Calculated properties

Hg3SeTe2 [#119] / PBEsol / mean atomic volume: 33 A^3/atom
In2AlNAs2 [#156], under 4.5 GPa / PET-MAD-S 1.6 (machine-learned potential) / mean atomic volume: 21 A^3/atom
ordered CsSnBr1.5I1.5 [#47] / PET-OMat-S (machine-learned potential) / mean atomic volume: 46 A^3/atom
calcium iridate (CaIrO3) [#63] / PBEsol / mean atomic volume: 11 A^3/atom [experimental value: volume 11.34 Å³/atom (diffraction)]
LiInB2C2 [#44] / PBEsol / mean atomic volume: 12 A^3/atom
SnSi2O6 [#21] / SevenNet-l3i5 (machine-learned potential) / mean atomic volume: 17 A^3/atom
SrCa2F6 [#164], -1.2% (0001) biaxial strain / PBE / mean atomic volume: 15 A^3/atom
IrCu3Al8 [#21], +1% (001) biaxial strain / PBE / mean atomic volume: 15 A^3/atom
AuVO2 [#40] / PBE+U / mean atomic volume: 13 A^3/atom
V3Ga2N [#213] / PBEsol / mean atomic volume: 12 A^3/atom
titanium aluminide (TiAl) [#187], under 8 GPa / MEAM (force field) / mean atomic volume: 16 A^3/atom
ordered Si0.5Ge0.125Sn0.375 [#160], -1.6% (0001) biaxial strain / PBE / mean atomic volume: 26 A^3/atom
AgCuS [Cmcm], +1.5% biaxial strain in the (100) plane / PET-MAD-S 1.6 (machine-learned potential) / mean atomic volume: 18 A^3/atom [experimental value: unstrained AgCuS (Cmcm): volume 18.00 Å³/atom (diffraction)]
Ga2AsBi [#115] / PET-OMAD-S (machine-learned potential) / mean atomic volume: 22 A^3/atom
copper indium oxide (CuInO2) [#99], under 9 GPa / SevenNet-l3i5 (machine-learned potential) / mean atomic volume: 12 A^3/atom [experimental value: CuInO2 (R-3m) at ambient pressure: volume 13.60 Å³/atom (diffraction)]
MoP [I41md] / LDA / mean atomic volume: 14 A^3/atom [experimental value: MoP (P-6m2): volume 14.35 Å³/atom (diffraction)]
molybdenum mononitride (MoN) [#216] / PBEsol / mean atomic volume: 12 A^3/atom [experimental value: MoN (P63mc): volume 10.01 Å³/atom (diffraction)]
Sr3MgSi8 [#155] / SevenNet-0 (machine-learned potential) (remark: doubtful: it relaxed to a cell whose proportions differ from the given one's by over 8%) / mean atomic volume: 23 A^3/atom
PtNiC [#43] / PBE / mean atomic volume: 11 A^3/atom
PbPdS2 [#74] / r2SCAN / mean atomic volume: 22 A^3/atom
stannite CCdTS / PBE+D3(BJ) / mean atomic volume: 21 A^3/atom
Gd2IrGe3 [#194] / PBE+U / mean atomic volume: 21 A^3/atom
NiZn [#166] / LDA / mean atomic volume: 11 A^3/atom [experimental value: NiZn (Pm-3m): volume 12.30 Å³/atom (diffraction)]
CdZrNSb [#156] / PET-OMat-S (machine-learned potential) / mean atomic volume: 25 A^3/atom
cesium hexabromoselenate (Cs2SeBr6) [#225], uniaxial [111] strain of -1.2% / PBE+D3 / mean atomic volume: 37 A^3/atom
BiAsSeTe2 [R3m] / LDA / mean atomic volume: 28 A^3/atom
VNbO4 [#113] / MACE-MPA-0 (machine-learned potential) / mean atomic volume: 12 A^3/atom
hcp aluminum [#194] / PBE / mean atomic volume: 17 A^3/atom [experimental value: Al (Fm-3m): volume 16.60 Å³/atom (diffraction)]
TiNb3Li4 [#229] / PBE / mean atomic volume: 15 A^3/atom
ScY3O6 [#146] / SevenNet-l3i5 (machine-learned potential) / mean atomic volume: 14 A^3/atom
IrCu [#187], +2.25% (0001) biaxial strain / PET-OMat-S (machine-learned potential) / mean atomic volume: 14 A^3/atom
Sc2B3N5 [#5] / PBEsol / mean atomic volume: 9 A^3/atom